First-principles data

Task: estimate the DFT-PBEsol result for tetragonal ZnLi₃Co₈Ge₄ (I4/mmm, no. 139).
Answer: density of states N(E) averaged over approximately EF ± 0.4 eV 0.664 states/eV per atom, GH 85.59 GPa, VRH Young's modulus 213.0 GPa, C11 248.0 GPa, C12 127.1 GPa and C13 84.34 GPa

Task: estimate the DFT (LDA) result for trigonal Ag₂SrBaP₂ (P3̄m1, no. 164).
Answer: atomic volume 23 Å3/atom

Q: What does DFT-PBEsol give for corundum-type Ta₂Mg₄O₉ (P3̄c1, no. 165) (+3% biaxial strain parallel to (112̄0))?
A: The atomic volume is 11 Å3/atom.
In the lab, unstrained Ta2Mg4O9 (P-3c1) shows a volume of 10.82 Å³/atom (diffraction).

Task: estimate the N12-SX result for Ga2InPAs2 (P3m1) (+1.5% biaxial strain in the (0001) plane).
Answer: calculated band gap 1.0 eV